formula & space group & system & measured & method & result \\
\hline
zinc-blende GaP & F$\bar{4}$3m & - & band gap = 2.2 eV (p-type) & GW (G0W0@PBEsol) & calculated electronic band gap 2.2 eV \\
face-centered cubic Pd & - & (001) plane strained biaxially by -3% & unstrained Pd (fcc, Fm-3m): resistivity = 10.5 μΩ cm (273 K, conductivity) & DFT-PBEsol & basal-plane ρ$_e$-ph at 300 K 8.131 uOhm cm; c-axis resistivity due to electron-phonon scattering at 300 K 7.810 uOhm cm; electron-phonon coupling parameter 0.370; electron MFP at 300 K 7.205 nm \\
Ga2InN3 & I-4m2 & - & - & DFT-PBEsol & ρ 6.477 g/cc; mean nearest-neighbor separation 1.991 Å; unit-cell parameter a 3.284 Å; lattice constant c 14.08 Å; average nearest-neighbor distance at the 4-coordinate In site 2.134 Å \\
anatase TiO$_2$ & - & - & TiO2 (phase not stated): shear modulus = 115 GPa, Young's modulus = 290 GPa (ceramic) & PET-OMAD-S (machine-learned potential) & shear modulus (VRH average) 54.04 GPa; Young's modulus (Voigt–Reuss–Hill average) 148.1 GPa; C$_{11}$ 359.6 GPa; C$_{12}$ 143.7 GPa; C$_{13}$ 148.4 GPa; C$_{33}$ 196.8 GPa \\
tetragonal ZnMgO$_2$ & I4$_1$/amd & - & - & SevenNet-0 (machine-learned potential) & volume per atom 10 Å3/atom \\
tetragonal Ti$_2$CN & P4/mmm & - & - & DFT-r2SCAN & volume per atom 10 Å3/atom \\
TiCd & P4/nmm & +1% biaxial strain in the (001) plane & - & DFT-r2SCAN & DOS near E$_F$ (about ±0.2 eV) 0.589 states/eV per atom; average band velocity magnitude at E$_F$ 3.562 10⁵ m/s; free-carrier plasma energy averaged over all directions 4.169 eV; Drude ħω_p (ab-plane component) 4.363 eV; c-axis Drude plasma frequency 3.751 eV; directionally averaged resistivity–mean free path product 15.61 10⁻¹⁶ Ω m² \\
3R-CaSi$_2$ & - & +1.2% strain applied along the [11$\bar{2}$0] axis & unstrained CaSi2 (P-3m1): volume = 22.25 Å³/atom (diffraction) & PET-OMat-S (machine-learned potential) & volume per atom 23 Å3/atom \\